Computed values

* trigonal zinc diarsenide (No. 164): optPBE-vdW (remark: doubtful) density of states within about 0.4 eV of the Fermi level 0.400 states/eV per atom
* monoclinic Ni5PdB6 (No. 8): DFT (r2SCAN) (remark: without LO-TO splitting) top optical phonon 776 cm-1
* tetragonal Li2LaGaO4 (No. 121): DFT (r2SCAN) mean electron mass 0.56 m_e
* TaNb (Cmme): DFT (r2SCAN) energy of formation 0.00 eV/atom
* monoclinic LaY2Cu3O6 (No. 12): DFT (PBEsol) bulk modulus 121 GPa
* Mg4Pd2SnGe (P-6m2): LAK (remark: doubtful: it includes the strain energy of another functional's geometry) energy of formation -0.31 eV/atom
* half-Heusler titanium cobalt antimonide, under biaxial strain of +0.8% in the (001) plane: PBE0 calculated band gap 2.13 eV
* monoclinic Ca4Mg2SSe5 (No. 12): WC (remark: doubtful: it includes the strain energy of another functional's geometry) energy of formation -1.80 eV/atom
* tetragonal CaZnTa2N2O4 (No. 121): DFT (r2SCAN) density 7.928 g/cm³, mean distance to the nearest neighbour 2.086 Å, lattice constant a 5.382 Å, lattice constant c 8.090 Å, mean distance from Ca to its 8 nearest neighbours 2.582 Å, mean distance from Zn to its 8 nearest neighbours 2.504 Å
* lonsdaleite germanium, -2% axial strain in the [1-100] direction: MACE-MPA-0 (machine-learned potential) (remark: without LO-TO splitting) top optical phonon 278 cm-1; vs experiment: unstrained Ge (4-layer polytype, P63/mmc): highest zone-centre phonon 299 cm⁻¹ (powder, Raman)
* tetragonal Cu2InGaS4 (No. 121): hybrid DFT (HSE06) energy of formation -0.69 eV/atom
* Zr2AlIn (Pmmm): DFT (r2SCAN) phonon-limited resistivity at 300 K 20.7 μΩ cm
* orthorhombic VIr (No. 63): hybrid DFT (HSE06) density of states within about 0.2 eV of the Fermi level 0.141 states/eV per atom
* tetragonal Mg3Cu2In (No. 123): HSE12 density of states within about 0.2 eV of the Fermi level 0.259 states/eV per atom
* trigonal NaSrInF6 (No. 149), in the unit cell of NaSrGaF6: DFT (r2SCAN) (remark: without LO-TO splitting) top optical phonon 534 cm-1
* alpha-cristobalite germanium(IV) oxide (No. 92), +1.5% axial strain in the [100] direction: DFT (PBEsol) static permittivity 5.7; vs experiment: unstrained GeO2 (P42/mnm): static permittivity 14.5 (single crystal, in the basal plane, infrared reflectance)